Task: estimate the r2SCAN meta-GGA result for orthorhombic WMoRuPt (Pmmm, No. 47) (on the lattice of NbMoRuPt).
Answer: density of states within about 0.2 eV of the Fermi level 0.540 states/eV per atom, mean Fermi velocity 5.935 10⁵ m/s, Drude plasma energy (mean over directions) 6.180 eV and resistivity times mean free path, ρλ (mean over directions) 8.750 10⁻¹⁶ Ω m²

Task: estimate the DFT-LDA result for orthorhombic NbRu₄Al₃ (Pmmm, No. 47).
Answer: volume 13.6 Å³/atom

Task: estimate the GGA-PBEsol result for cubic Hf₃TiRh₄P₄ (P4̄3m, No. 215).
Answer: hole mass (harmonic mean over directions) 0.388 m_e, shear modulus (Hill average) 60.73 GPa, Young's modulus (Hill average) 163.9 GPa, elastic constant C11 237.1 GPa and elastic constant C12 154.0 GPa

Q: What does GGA-PBEsol give for orthorhombic BiMoN₃ (Cmcm, No. 63)?
A: The bulk modulus is 107 GPa.

Q: What does PET-OMat-S (machine-learned potential) give for tetragonal TaW₅Mo₂ (I4/mmm, No. 139)?
A: The energy of formation is -0.05 eV/atom.

Q: What does r2SCAN meta-GGA give for cubic niobium(II) oxide (Pm3̄m, No. 221)?
A: The volume is 12.5 Å³/atom.
When it is measured, the volume is 12.44 Å³/atom (diffraction).

Q: What does GGA-PBEsol give for rhombohedral MgVN₂ (R3̄m, No. 166)?
A: The volume is 9.0 Å³/atom.

Q: What does HSE06 hybrid DFT give for hexagonal PtIr₂Cu₃ (P6̄m2, No. 187) (remark: without LO-TO splitting)?
A: The top optical phonon is 228 cm-1.

Q: What does PET-MAD-S 1.6 (machine-learned potential) give for rhombohedral BaPdHgIn (R3m, No. 160) (remark: without LO-TO splitting)?
A: The top optical phonon is 140 cm-1.

Q: What does GGA-PBEsol give for tetragonal tristrontium aluminate (I4/mmm, No. 139) (+0.8% biaxial strain in the (001) plane)?
A: The lowest optical phonon at the zone centre (negative if imaginary) is 98.07 cm⁻¹, the mean lattice thermal conductivity at 300 K is 7.424 W/(m K), the lattice thermal conductivity across the c axis at 300 K is 8.302 W/(m K), the lattice thermal conductivity along the c axis at 300 K is 5.668 W/(m K) and the mean lattice thermal conductivity at 300 K with a single isotope of each element is 7.444 W/(m K).

Task: estimate the r2SCAN+SOC result for Zn4OTe3 (P-43m) (+1.5% biaxial strain in the (001) plane) (remark: doubtful).
Answer: density of states within about 0.2 eV of the Fermi level 0.144 states/eV per atom

Task: estimate the HSE06+D3(BJ) result for trigonal TiMo₃S₅Te₃ (P3m1, No. 156).
Answer: density of states within about 0.4 eV of the Fermi level 0.179 states/eV per atom

Q: What does PBEsol+DMFT give for A15 Mo₃Sn (Pm3̄n, No. 223)?
A: The largest lasting moment of a d shell in the paramagnet is 0.099 μB, the largest instantaneous moment of a d shell is 1.769 μB and the mass enhancement of the quasiparticles is 1.122.

Q: What does GGA-PBEsol give for rhombohedral In₄AlPAs₄ (R3m, No. 160) (-1% uniaxial strain along [11-20])?
A: The volume is 26.4 Å³/atom.

Q: What does HSE06 hybrid DFT give for monoclinic In₂CrN₃ (C2/m, No. 12)?
A: The largest spin moment on one atom is 2.817 μB.

Task: estimate the GGA-PBEsol result for W2Ru3Ag3 (Amm2) (on the lattice of W2Ru3Ir3).
Answer: density of states within about 0.2 eV of the Fermi level 0.619 states/eV per atom